{"formula": "CsGaS3", "sg": "P21/c", "xc": "HSE06 hybrid DFT", "calculated least direct gap [eV]": 3.67, "experimental value": "band gap 2.78 eV (powder, optical absorption edge)"}
{"formula": "BaGe2O5(001) surface", "sg": "Cmce", "xc": "r2SCAN meta-GGA", "surface energy [J/m2]": 0.4}
{"formula": "NaAuIn2", "sg": "Cmcm", "xc": "Ziman's formula (on r²SCAN's electron-phonon coupling, with PBEsol's spin-orbit correction)", "rise of the phonon-limited resistivity with temperature at 300 K in r2SCAN, with any correction for spin-orbit coupling [% per K]": 0.344}
{"formula": "YbAgGe", "sg": "P-62m", "xc": "r2SCAN meta-GGA", "formation energy [eV/atom]": -0.6}
{"formula": "Sb2Se2S(201) surface", "sg": "Pnma", "xc": "r²SCAN+rVV10", "surface energy [J/m2]": 0.3}
{"formula": "HfN", "sg": "P63/mmc", "xc": "r2SCAN meta-GGA", "least plasma energy over polarisations [eV]": 2.10, "ratio of the second-greatest to the greatest of the three principal plasma energies": 0.64, "share of sunlight that a flat surface absorbs [%]": 41, "transmittance of daylight through a film 10 nm thick [%]": 23, "plasmonic quality −ε1/ε2 at 633 nm": 0.26, "reflectance at 633 nm [%]": 70}
{"formula": "orthorhombic LaInO3", "case": "non-spin-polarized", "xc": "r2SCAN meta-GGA", "calculated band gap [eV]": 3.5}
{"formula": "MnRh4", "sg": "I4/m", "xc": "r2SCAN meta-GGA", "largest atomic moment [μB]": 3.74, "magnetisation [T]": 0.00, "size of the spin polarisation at Fermi level [%]": 0.00, "lead of parallel spins over the best other order [meV per magnetic atom]": -97}
{"formula": "parkerite-type Ni3Bi2Se2", "xc": "r²SCAN, with independent particles", "film's extinction coefficient k at 193 nm": 1.67, "film's refractive index n at 193 nm": 1.13, "thickness for an optical density of 3 at 193 nm [nm]": 67}
{"formula": "Dy3GaTe2", "sg": "C2/m", "xc": "r2SCAN meta-GGA", "bulk modulus [GPa]": 59}
{"formula": "Cs3MnF7", "sg": "P4/mbm", "xc": "HSE06 hybrid DFT", "calculated band gap [eV]": 4.3}
{"formula": "Mg2ZnAs2", "sg": "P3m1", "xc": "r²SCAN+rVV10", "formation energy [eV/atom]": -0.6}
{"formula": "Zr4RhSi", "sg": "I422", "xc": "r2SCAN meta-GGA", "formation energy [eV/atom]": -0.7}
{"formula": "GaAl2P3", "sg": "P3m1", "xc": "HSE06 hybrid DFT", "calculated least direct gap [eV]": 3.00}
{"formula": "wurtzite-derived BeSiN2(210) surface", "xc": "r2SCAN meta-GGA", "remark": "may be polar", "surface energy [J/m2]": 2.8}
{"formula": "YInSe3", "sg": "R3m", "xc": "r²SCAN+rVV10", "calculated band gap [eV]": 1.0}